{"formula": "cubic La₃YN₄", "sg": "Pm-3m", "xc": "DFT (r2SCAN)", "remark": "doubtful: it includes the strain energy of another functional's geometry", "formation energy [eV/atom]": -1.57}
{"formula": "cubic dicalcium silicide", "xc": "DFT (r2SCAN)", "formation energy [eV/atom]": -0.54, "experiment": "Ca2Si (Pnma): formation enthalpy -168 kJ/mol (powder, 298 K, Knudsen effusion mass spectrometry and microbalance)"}